Calculated properties

monoclinic CuO (space group C2/c) was studied in rev-vdW-DF2, where its net magnetic moment equals 0.0 μB/atom.

Within PET-MAD (a learned potential that was trained on r²SCAN), at its own relaxed structure and not DFT's, Na2Te (space group Fm-3m) is found to have a volume of 32 Å³/atom. In experiments on it, the volume is 32.42 Å³/atom (diffraction).

Within vdW-DF3-opt2, cubic diamond (C) is found to have an isotropic shear modulus of 522 GPa, an isotropic Young's modulus of 1123 GPa, an isotropic Poisson's ratio of 0.0758, an elastic constant C11 of 1059 GPa, an elastic constant C12 of 132 GPa and an elastic constant C13 of 132 GPa. In the lab, C (Fd-3m) shows a shear modulus of 535.7 GPa (diamond), a Young's modulus of 1200 GPa (diamond, 298 K), a Poisson's ratio of 0.07 (diamond, CVD), a C11 of 1079 GPa (diamond, single crystal, 298 K) and a C12 of 125.2 GPa (cubic, 298 K).

Within r²SCAN, CaFeO<sub>6</sub>Si<sub>2</sub> hedenbergite (remark: in its own antiferromagnetic order) is found to have a net magnetic moment of 0.0 μB/atom.

Within LDA, monoclinic Li<sub>2</sub>MoO<sub>6</sub>Te (space group P2<sub>1</sub>/c) is found to have a formation energy of -2.1 eV/atom.

orthorhombic ZnGeN2 (space group Pna21) was studied in rVV10, where its lattice constant a equals 5.544 Å, its lattice constant b equals 6.528 Å and its lattice constant c equals 5.285 Å. Experimentally, it has a = 6.44, b = 5.467, c = 5.191 Å (ordered orthorhombic, wurtzite-derived, Pna21 setting, x-ray diffraction, on the paper's own axes).

hexagonal B<sub>4</sub>Re (space group P6<sub>3</sub>/mmc) was studied in HSE06+D3, where its elastic constant C33 equals 1147 GPa, its elastic constant C44 equals 222 GPa and its elastic constant C66 equals 258 GPa.

cementite (Fe3C) (space group Pnma) was studied in PBE0, where its net magnetic moment equals 2.0 μB/atom. In the lab, it shows a saturation moment per atom of 1.2 μB (cementite, 291 K, average per Fe atom at 18 C).

η-AuSn<sub>4</sub> (space group Ccce) was studied in rVV10, where its volume equals 27 Å³/atom. When AuSn4 (Aea2) is measured, the volume is 24.84 Å³/atom (diffraction).

O'3-NaNiO<sub>2</sub> was studied in r²SCAN+rVV10, where its lattice constant a equals 5.309 Å, its lattice constant b equals 2.817 Å, its lattice constant c equals 5.523 Å and its cell angle β equals 110.76 degrees. As measured, it has a = 5.321, b = 2.844, c = 5.582 Å (powder diffraction, on the paper's own axes).

spinel LiO<sub>4</sub>Ti<sub>2</sub> was studied in SCAN (remark: without LO-TO splitting), where its highest zone-center phonon frequency equals 650 cm-1. In experiments on LiO4Ti2 (Fd-3m), the highest zone-centre phonon is 625.4 cm⁻¹ (film, 294 K, polarised Raman scattering).

LiBa4Ta3O12 (space group P63mc) was studied in revPBE+D3, where its static dielectric constant equals 40. As measured, LiBa4Ta3O12 (8H) has a static permittivity of 28 (polycrystal, 298 K).

Hf3Si2 (space group P4/mbm) was studied in GGA-PBE, where its lattice constant a equals 7.036 Å and its lattice constant c equals 3.663 Å. Measurements on it find a = 6.982 Å (powder, Debye-Scherrer X-ray diffraction).

alpha-BW was studied in optB88-vdW, where its volume equals 11 Å³/atom. In the lab, BW (I41/amd) shows a volume of 10.27 Å³/atom (diffraction).

orthorhombic Mn<sub>2</sub>O<sub>4</sub>Si (space group Pnma) was studied in vdW-DF3-opt2, where its formation energy equals -2.1 eV/atom. Measurements on Mn2O4Si (Pnma) find a formation enthalpy of -1730.5 kJ/mol (298 K).

Heusler Co<sub>2</sub>FeGa was studied in PET-OMATPES (a learned potential that was trained on r²SCAN), at its own relaxed structure and not DFT's, where its volume equals 11 Å³/atom. In experiments on Co2FeGa (Fm-3m), the volume is 11.80 Å³/atom (diffraction).